Q: What does r²SCAN+D3(BJ) give for RuN₃O₃Br (space group P6₃mc) (remark: doubtful)?
A: The hole effective mass (harmonic mean over directions) is 2.246 m₀.

Task: estimate the DFT-PBEsol result for Al₃NiMn₂ (space group P4/mmm) (remark: without LO-TO splitting).
Answer: highest optical phonon frequency at Γ 345 cm⁻¹

Task: estimate the vdW-DF2 result for I (space group I4/mmm).
Answer: mean atomic volume 45 Å3/atom
In experiments on I (Cmce), the volume is 41.15 Å³/atom (100 K, diffraction).

Q: What does MACE-MPA-0 (machine-learned potential) give for 3C-SiC (space group F-43m)?
A: The energy per atom referenced to the P63mc structure is -1.26 meV/atom.